First-principles data

aluminum scandium tantalum oxide AlScTa2O8 (P2), at 4 GPa by PBEsol => atomic volume 10.6 Å^3/atom
titanium hafnium oxide TiHfO4 (Cmmm) by MACE-MPA-0+D3(BJ) (machine-learned potential) => enthalpy of formation -3.46 eV atom⁻¹ [measured: TiHfO4 (orthorhombic alpha-PbO2 type, disordered, Pbcn): formation enthalpy -2034 kJ/mol (powder, 298 K, oxide-melt solution calorimetry with tabulated oxide enthalpies)]
ZrSi3O8 (C2/m) by PBEsol => computed E_g^dir 2.931 eV
MoReS2Se2 (P-6m2) by PBE+D3(BJ) => enthalpy of formation -0.53 eV atom⁻¹
L10 NiFe, +1.5% biaxial strain in the (001) plane by PBEsol => lattice constant a 2.520 angstrom, unit-cell edge length c 3.479 angstrom, theoretical density 8.607 g/cm^3, mean nearest-neighbour (NN) spacing 2.490 angstrom, min. Ni–1NN distance 2.490 angstrom, d_max from Ni to its first coordination shell 2.520 angstrom [measured: unstrained NiFe (tetrataenite, P4/mmm): a = 2.533, c = 3.582 Å (X-ray diffraction), density 8.28 g/cm³]
gallium aluminum oxide GaAlO3 (R3c), -1.6% biaxial strain in the (0001) plane by PBE => computed E_g^dir 3.901 eV [measured: GaAlO3 (alloy, R-3c): band gap 6.45 eV (film, XPS energy-loss onset)]
zirconium nitride Zr3N4 (I-43d) by PBEsol => lowest zone-centre optic mode frequency (negative when imaginary) 59.57 cm⁻¹, direction-averaged optical dielectric constant 7.373
SrLi4CTe (R3m) by PBE => lattice constant a 4.256 angstrom, unit-cell edge length c 24.29 angstrom, theoretical density 3.334 g/cm^3, mean nearest-neighbour (NN) spacing 2.441 angstrom, min. Sr–1NN distance 2.762 angstrom, d_max from Sr to its first coordination shell 3.499 angstrom
copper gold oxide CuAuO2 (R-3m), at 6 GPa by PBE => atomic volume 11.8 Å^3/atom
Ca-Pb compound CaPb3 (Pm-3m), on the lattice of LaPb3 by PBEsol => mean nearest-neighbour (NN) spacing 3.451 angstrom, average distance from the Ca site to its 12 nearest neighbors 3.451 angstrom
HfSnS2Se2 (P3m1), +2% biaxial strain in the (0001) plane by HSE06@PBE => computed E_g^dir 1.568 eV
indium aluminum phosphide InAl2P3 (Pmm2) by GFN1-xTB (tight binding) => atomic volume 23.0 Å^3/atom
rock-salt VN by LDA => density of states N(E) averaged over approximately E_F ± 0.2 eV 0.834 states/eV per atom, average v_F 4.379 10⁵ m/s
Hg3SeTe2 (P3m1) by LDA (remark: doubtful) => atomic volume 31.5 Å^3/atom
CsCrP2Se7 (C2), +1% uniaxial strain along [100] by PBEsol => computed VBM–CBM gap 0.70 eV
Bi3FeAl2O9 (P4/mmm) by SCAN => magnetization M 0.31 Bohr magnetons per atom